DFT results

Compound, Space group, System, observed, Functional, Result
orthorhombic Al3TaTi2, "Pmmm, no. 47", +3% biaxial strain in the (100) plane, -, DFT-PBE, mean atomic volume 17.2 Å³ per atom
orthorhombic CuCeCaO4, "Aem2, no. 39", -, -, DFT (LDA), mean atomic volume 11.9 Å³ per atom
trigonal HgS, "P3221, no. 154", -, band gap = 2.0 eV, GW (G0W0 from PBE), calculated Eg^dir 3.034 eV
monoclinic Ge3Si, "Cm, no. 8", -, -, HSE06@PBE, calculated VBM–CBM gap 0.89 eV